crystal & space group & case & method & remark & result & observed \\
\hline
tetragonal LaAlSi & #109 & (001) biaxial strain, ε = -2.4% & SevenNet-0 (machine-learned potential) & - & E_strain 8.965 meV atom⁻¹; mean biaxial stress (tension positive) -2.616 GPa & - \\
Chevrel-phase LiMo6Se8 & R-3 & +3% uniaxial strain along [1-100], other dimensions held & DFT-PBEsol & - & E_strain 3.418 meV atom⁻¹; applied uniaxial stress (σ > 0 for tension) 1.827 GPa & - \\
monoclinic YAlO3 & #9 & - & MACE-MPA-0 (machine-learned potential) & - & E_form -3.35 eV atom⁻¹ & YAlO3 (perovskite, Pnma): formation enthalpy = -1813.4 kJ/mol (298 K) \\
monoclinic W4Ge3Si5 & #8 & - & PET-MAD-S 1.6 (machine-learned potential) & without LO-TO splitting & maximum zone-center phonon frequency (no LO-TO splitting) 412 cm-1 & - \\
stannite Ag2ZnSnS4 & - & - & r2SCAN+D3(BJ)-ATM & - & E_form -0.53 eV atom⁻¹ & - \\
ZrSn2S6 & - & 2D sheet & DFT-PBEsol & - & hole conductivity effective mass (directional harmonic mean) 0.330 m0 & - \\
GeSiN2O & Cm & +3% biaxial strain in the (001) plane & DFT-PBE & - & longest Si bond length in the first coordination shell 1.789 Å; lattice strain perpendicular to the (001) planes -0.965 % & - \\
tetragonal ScAlN2 & #123 & (110) biaxial strain, ε = +1.6% & MACE-MPA-0 (machine-learned potential) & - & E_strain 6.320 meV atom⁻¹; mean biaxial stress (tension positive) 5.961 GPa & - \\
In5AlP6 & P-4m2 & at 6 GPa & SCAN & - & V/N 22.9 Å3/atom & - \\
triclinic NaCr4O8 & #1 & - & PBE+U & - & V/N 11.3 Å3/atom & - \\
PtAgCu4 & Cm & - & EAM (force field) & without LO-TO splitting & maximum zone-center phonon frequency (no LO-TO splitting) 239 cm-1 & - \\
rhombohedral Pb2SSe & #166 & - & rev-vdW-DF2 & - & E_form -0.66 eV atom⁻¹ & - \\
NbReS4 & - & sheet & DFT-r2SCAN & - & calculated E_gap 1.48 eV & - \\
SrTi2B2O7 & R32 & on the lattice of SrAl2B2O7 & DFT-PBEsol & - & net magnetic moment μ 0.17 μB per atom & - \\
wurtzite GaP & - & - & DFT-PBE & - & lowest Γ-point phonon frequency excluding acoustic modes (imaginary reported as negative) 74.76 cm-1 & - \\
tetragonal Y2CuO4 & #139 & lattice fixed to that of Y2AgO4 & DFT-PBEsol & doubtful & DOS near E_F (about ±0.2 eV) 0.148 states/eV per atom & - \\
wurtzite GaSb & - & uniaxial strain ∥ [11-20]: -0.5% & DFT-PBEsol & doubtful: the gap is so narrow that the bands may be crossed or inverted & calculated min. direct gap 0.062 eV & GaSb (P63mc): band gap = 0.84 eV (nanostructure, monochromated valence EELS onset) \\
NaNbO3 & R3m & -0.8% uniaxial strain along [0001] & DFT-PBEsol & doubtful & hole conductivity effective mass (directional harmonic mean) 1.616 m0 & - \\
orthorhombic TaNbAsP & #44 & [001], [010] shear strain component = +2.25% & DFT-PBEsol & doubtful & DOS near E_F (about ±0.2 eV) 0.143 states/eV per atom & - \\
orthorhombic TiNbSi4 & #38 & uniaxial strain ∥ [001]: +1.5% & PET-OMat-S (machine-learned potential) & - & E_strain 1.713 meV atom⁻¹; applied uniaxial stress (σ > 0 for tension) 2.445 GPa & - \\
Cu2PbTiSe4 & I-4 & - & PET-OMat-S+D3(BJ) (machine-learned potential) & without LO-TO splitting & maximum zone-center phonon frequency (no LO-TO splitting) 313 cm-1 & - \\
orthorhombic Sn3GeO8 & #71 & +1.5% biaxial strain parallel to (100), zero out-of-plane strain & SevenNet-l3i5+D3(BJ) (machine-learned potential) & - & E_strain 5.904 meV atom⁻¹; mean biaxial stress (tension positive) 5.157 GPa & - \\
tetragonal YNi2P2C & #139 & - & PET-OMat-S (machine-learned potential) & - & E_form -0.62 eV atom⁻¹ & - \\
SrTaNb2O6 & Amm2 & - & DFT-PBEsol & - & density 7.290 g/cc; average nearest-neighbour interatomic distance 2.036 Å; a-axis length 2.918 Å; cell parameter along the b axis 11.71 Å; unit-cell parameter c 7.335 Å; average of the 12 shortest interatomic distances from the Sr site 2.808 Å & - \\